Calculated properties

## TiTa$_{5}$Nb$_{6}$ (Immm, no. 71)
MACE-MPA-0 (machine-learned potential) results
bulk modulus: 160 GPa

## La4FeCuCo2Ge8 (Cm)
r2SCAN results
density of states N(E) averaged over approximately E$_{F}$ ± 0.4 eV: 0.500 states/eV per atom

## In$_{2}$AgNaTe$_{4}$ (I$\bar{4}$2m, no. 121)
PBEsol results
bulk modulus: 34 GPa

## WNbSe$_{3}$Te (P3m1, no. 156), $\mathrm{V_{Te}}^{0}$ (site 2 of 2), relative to the pure elements, supercell of 48 atoms
LDA results
remark: doubtful: it includes the strain energy of another functional's geometry
defect formation energy: 2.6 eV

## (11$\bar{2}$0)-oriented ZnYAsO surface (R$\bar{3}$m, no. 166), 9.8 Å thick layer
HISS results
calculated direct band gap: 1.902 eV
measured: bulk ZnYAsO (P4/nmm): band gap 1.9 eV (optical)

## Cs3AuO (P63/mmc), (10-10) surface, 13.4 Å film
r2SCAN results
specific surface energy: 0.1 J m-2

## In$_{3}$Ag$_{2}$CuMg$_{6}$Ba$_{3}$ (Fmm2, no. 42)
PBEsol results
mean Cu–neighbor distance (5 nearest neighbors): 2.677 Å

## Co2Al3 (I4/mmm), (001) surface, 14.1 Å film
PBEsol results
magnetic moment: 0.2 Bohr magnetons per atom

## CuCo$_{4}$ (R$\bar{3}$m, no. 166)
N12 results
remark: doubtful: it includes the strain energy of another functional's geometry
E$_{f}$: 0.1 eV atom⁻¹

## PdCaO$_{3}$ (P6$_{3}$22, no. 182), $\mathrm{Sr_{Ca}}$, 1-in-6 replacement
MS0 results
calculated largest gap near E$_{F}$: 2.399 eV
calculated E$_{LUMO}$ − E$_{HOMO}$: 2.399 eV

## NiIrCr, (010) surface slab, roughly 8 angstroms thick, using the ordered phase's crystallographic axes, outermost chromium atoms replaced by tungsten
r2SCAN results
density of states N(E) averaged over approximately E$_{F}$ ± 0.2 eV: 0.716 states/eV per atom

## Au10Zn2Bi (P-1), Ga substituting for Zn (site 1 of 2), 1 in 4
HSE06 results
density of states N(E) averaged over approximately E$_{F}$ ± 0.4 eV: 0.271 states/eV per atom